Simulation summary

With r2SCAN+D3(BJ)-ATM, we obtain for chalcopyrite GaAgS2 (I-42d) a mean electronic relative permittivity of 6.251 and a long-wavelength refractive index (mean over directions) of 2.500. In experiments on it, the electronic permittivity is 5.7 (optical reflectivity) and the refractive index is 2.4 (chalcopyrite, mid-infrared). With DFT-r2SCAN, we obtain for BaSe3 (P-421m) (on the lattice of BaTe3) (remark: doubtful) a mean electronic relative permittivity of 5.537 and a long-wavelength refractive index (mean over directions) of 2.353. With AK13, we obtain for PbRaSe2 (R-3m) a mean electronic relative permittivity of 6.466 and a long-wavelength refractive index (mean over directions) of 2.543. Calculations on TlRb3Cl4 (I4/mmm) (-3% biaxial strain in the (100) plane) with DFT-r2SCAN yield a mean electronic relative permittivity of 2.735 and a long-wavelength refractive index (mean over directions) of 1.654. Calculations on SnGa2ZnN4 (I-4) with DFT-PBEsol (remark: doubtful) yield a mean electronic relative permittivity of 7.386 and a long-wavelength refractive index (mean over directions) of 2.718. With DFT-PBEsol, we obtain for ordered Cd0.5Zn0.5S (I-42d) a mean electronic relative permittivity of 6.274 and a long-wavelength refractive index (mean over directions) of 2.505. With DFT-PBEsol, we obtain for Na2HOCl (P21/m) a mean electronic relative permittivity of 2.514 and a long-wavelength refractive index (mean over directions) of 1.586. With DFT-r2SCAN, we obtain for Cd2GeO4 (C2/m) (remark: doubtful) a mean electronic relative permittivity of 5.008. With DFT (LDA), we obtain for K2SnH6 (P-3m1) (remark: doubtful) a mean electronic relative permittivity of 4.170 and a long-wavelength refractive index (mean over directions) of 2.042. Calculations on Ga3BP4 (R3m) (+1% uniaxial strain along [0001]) with DFT-PBEsol (remark: doubtful) yield a mean electronic relative permittivity of 10.77 and a long-wavelength refractive index (mean over directions) of 3.281. With DFT-PBEsol, we obtain for Na3Sr3P2Sb (P-62m) (remark: doubtful) a mean electronic relative permittivity of 8.593 and a long-wavelength refractive index (mean over directions) of 2.931. With HLE16, we obtain for Al2Na2OSe3 (C2) a mean electronic relative permittivity of 3.536 and a long-wavelength refractive index (mean over directions) of 1.880. With DFT-PBEsol, we obtain for AlInSrTeSe3 (Aem2) a mean electronic relative permittivity of 7.224 and a long-wavelength refractive index (mean over directions) of 2.688. With DFT-r2SCAN, we obtain for BiTeF (P63mc) (+2% biaxial strain in the (0001) plane) a mean electronic relative permittivity of 8.266 and a long-wavelength refractive index (mean over directions) of 2.875. With DFT-PBEsol, we obtain for Ga5P4Sb (I-4m2) (remark: doubtful) a mean electronic relative permittivity of 12.22 and a long-wavelength refractive index (mean over directions) of 3.495. Calculations on Na6TePo2 (Immm) with DFT-PBEsol yield a mean electronic relative permittivity of 4.961 and a long-wavelength refractive index (mean over directions) of 2.227.